Calculated properties

## Na2TaNbO6 (space group R3), neutral Ta interstitial, 40-atom cell
AM05 results
calculated widest gap near the Fermi level: 2.464 eV
calculated gap between filled and empty levels: 0.420 eV

## calcium zirconate (space group P3m1, no. 156), neutral O_i, under +2% of biaxial strain in the (0001) plane (on the ordered crystal's own axes), 30-atom cell, from the pure elements
MACE-MPA-0 (machine-learned potential) results
defect formation energy: 0.13 eV

## SiSn(0001) surface (space group P-6m2, no. 187), 7.0 Å film, hydrogen-capped
r²SCAN+rVV10 results
electron affinity: 4.08 eV

## GeSi2O6 (space group C2, no. 5)
DFT-PBE results
lattice constant a: 8.806 Å
lattice constant b: 4.999 Å
lattice constant c: 5.573 Å

## In3PAs2(110) surface (space group C2221, no. 20), 17.1 Å film
TPSS results
ionization energy: 4.86 eV

## Ni3Cu3Sn2 (space group Pm)
PET-OMat-S (machine-learned potential) results
shear modulus (Hill average): 42.91 GPa
Young's modulus (Hill average): 116.4 GPa
Poisson's ratio (Hill average): 0.357

## CdZnTe2 (space group P3m1), (11-20) surface, 8.8 Å film
DFT-PBEsol results
ionization energy: 5.39 eV

## InAlSc2N4 (space group Pmm2, no. 25), under -1.6% of biaxial strain in the (001) plane (on the ordered crystal's own axes)
DFT-PBEsol results
lattice constant a: 3.088 Å
lattice constant b: 4.400 Å
lattice constant c: 6.281 Å

## MoW2N3 (space group P-6m2, no. 187), neutral v_N (next to 6 W), 24-atom cell
r²SCAN+rVV10 results
density of states within about 0.4 eV of the Fermi level: 0.481 states/eV per atom

## BiAs7 (space group R3m, no. 160)
r²SCAN+D3(BJ) results
remark: doubtful: it relaxed to a cell whose proportions differ from the given one's by over 8%
density of states within about 0.4 eV of the Fermi level: 0.139 states/eV per atom
energy of mixing from Bi and As in the R-3m structure: 31.25 meV/atom

## NaLuO2 (space group I41/amd)
DFT-PBE results
bulk modulus: 108 GPa

## NiCo3Si8 (space group Pm-3m, no. 221), neutral v_Si, 24-atom cell
DFT-PBEsol results
density of states within about 0.4 eV of the Fermi level: 0.384 states/eV per atom

## ZrTiCrN3 (space group P3m1, no. 156), neutral Ti_Zr, 24-atom cell, from the pure elements
AM05 results
remark: doubtful: it includes the strain energy of another functional's geometry
defect formation energy: 0.20 eV

## BAl3N4 (space group Pm, no. 6)
PBEsol+D3(BJ) results
remark: doubtful: it includes the strain energy of another functional's geometry
energy of formation: -1.27 eV/atom

## AlIn6 (space group C2/m, no. 12)
PET-MAD-S 1.6 (machine-learned potential) results
energy of formation: 0.06 eV/atom

## Sc4Y3N7 (space group R3m, no. 160), Al_Y (site 3 of 3), 1 in 9
r²SCAN+D3(BJ) results
substitution energy: 2.47 eV

## tetratantalum hafnium pentacarbide (space group C2/m, no. 12), neutral N_i, 30-atom cell
DFT-PBEsol results
largest shift of a host atom: 0.189 Å

## NaCl-type scandium antimonide
DFT-PBE results
energy of formation: -0.94 eV/atom
experimental value: formation enthalpy -224 kJ/mol (298 K, direct synthesis calorimetry)

## CaRb2H4, (001)-cut slab, about 15 Å thick, with Br for the outermost H
DFT-PBEsol results
calculated band gap: 3.39 eV

## ZnPt3S6 (space group Cmmm, no. 65)
DFT-PBE results
density of states within about 0.4 eV of the Fermi level: 0.142 states/eV per atom

## C54 titanium digermanide(100) surface (space group Fddd, no. 70), 3.7 Å film
DFT (LDA) results
work function: 4.27 eV

## 2H-tungsten ditelluride
DFT (LDA) results
volume: 24.4 Å³/atom

## MoTaS4 (space group P-6m2, no. 187), Y_Ta, 1 in 4
PBE+D3(BJ) results
density of states within about 0.4 eV of the Fermi level: 0.251 states/eV per atom

## NiPtCoFe (space group Cm, no. 8)
DFT-PBEsol results
volume: 11.9 Å³/atom